compound  space group  case  theory  calculated Eg (direct) [eV]  experiment
AlGa2InSb4  #111  (001) biaxial strain, ε = -1%  evGW@r2SCAN  1.004  -
tetradymite Te2Bi2S  -  -  rVV10  0.146  band gap 0.22 eV (polycrystal, from the Seebeck coefficient against temperature)
CaLiAs  #129  -  evGW0@r2SCAN  2.092  -
Bi2Ba2O2Te3  #12  -  hybrid DFT (HSE06)  1.765  -
CdSb2  I4122  -  hybrid DFT (HSE06)  0.754  -
KTaO3  Pm-3m  -  vdW-DF-C09  2.716  smallest direct gap 4.15 eV (295 K, spectroscopic ellipsometry)
SbSeCl  P21/m  on the lattice of AsSeCl  DD-r2SCANH  1.432  -
BaO  #216  -  GW (G₀W₀@HSE06)  5.214  BaO (NaCl type, Fm-3m): smallest direct gap 3.98 eV (single crystal, 2 K, direct gap at X point)